Simulation summary

Q: What does DFT-r2SCAN give for rhombohedral AlB$_4$N$_3$As$_2$ (R3m, no. 160)?
A: The V/N is 10.0 Å³ per atom.

Task: estimate the PBEsol+DMFT result for rhombohedral Mn$_3$Sn$_2$Se$_2$ (R$\bar{3}$m, no. 166).
Answer: calculated E$_g$ 0.00 eV

Task: estimate the rVV10 result for TiMnFePt (F-43m) (+0.75% biaxial strain in the (001) plane).
Answer: V/N 14.3 Å³ per atom

Task: estimate the MS-B86bl result for CaCuOSe (P4/nmm).
Answer: formation energy -1.03 eV atom⁻¹

Q: What does HLE17 give for GaOBr (Pmmn) (remark: doubtful)?
A: The hole effective mass (harmonic mean over directions) is 1.608 m0.

Task: estimate the HSEsol result for monoclinic B$_2$SbAs (Cm, no. 8) (Cm site ordering, fraction of unlike pairs = 56%) (remark: doubtful: it includes the strain energy of another functional's geometry).
Answer: energy difference ΔE with respect to the Cm arrangement having 44% dissimilar-atom pairs -11.61 meV/atom

Q: What does DFT-PBEsol give for orthorhombic V$_3$B$_4$ (Immm, no. 71) (-3% strain applied along the [001] axis)?
A: The V/N is 8.2 Å³ per atom.
In the lab, unstrained V3B4 (Immm) shows a volume of 8.52 Å³/atom (diffraction).

Task: estimate the DFT-PBEsol result for double perovskite La$_2$CoPtO$_6$ (collinear AFM, moments changing sign from one (001) plane to the next).
Answer: magnetic moment per atom 0.00 μB/atom

Q: What does BEEF-vdW give for Bi2Te3-type In$_2$Te$_3$ (R$\bar{3}$m, no. 166)?
A: The V/N is 33.0 Å³ per atom.
As measured, In2Te3 (F-43m) has a volume of 35.18 Å³/atom (diffraction).

Task: estimate the PET-OMat-S (machine-learned potential) result for rhombohedral Nb$_5$Re$_2$ (R$\bar{3}$m, no. 166) (remark: without LO-TO splitting).
Answer: highest Γ-point phonon frequency 248 cm⁻¹

Q: What does MACE-MPA-0 (machine-learned potential) give for monoclinic Ge₆SSeTe₄ (Cm, no. 8) (remark: without LO-TO splitting)?
A: The highest Γ-point phonon frequency is 266 cm⁻¹.

Task: estimate the DFT-r2SCAN result for TaTi7N4 (P3m1).
Answer: electronic density of states near the Fermi level (within about 0.4 eV) 0.646 states/eV per atom

Q: What does SG4 give for Pb4Sn3S6Se (Cm) (+2% uniaxial strain along [010])?
A: The E(ε) − E(0) is 1.777 meV/atom and the tension-positive uniaxial stress is 1.159 GPa.

Q: What does DFT-PBEsol give for a sheet of YI3 (on the lattice of NpI3)?
A: The electron band mass is 0.59 m0.

Task: estimate the DFT-HSE06 result for trigonal Hf$_3$Zr$_2$WN$_6$ (P3m1, no. 156).
Answer: calculated E$_g$ 0.00 eV

Q: What does DFT-r2SCAN give for tetragonal La$_2$Sn$_2$O$_5$Se$_2$ (I4/mmm, no. 139)?
A: The calculated E$_g$ is 0.40 eV.